First-principles data

Compound  Space group  System  Method  Calculated bandgap [eV]  experimental value
LuNbO₄(001)  P2₁, no. 4  5.3 Å thick  LAK  2.73  -
orthorhombic MgSiN2  Pna21  -  mBJ  5.30  band gap = 5.6 eV (wurtzite-type superstructure, orthorhombic, powder, X-ray absorption and emission spectroscopy)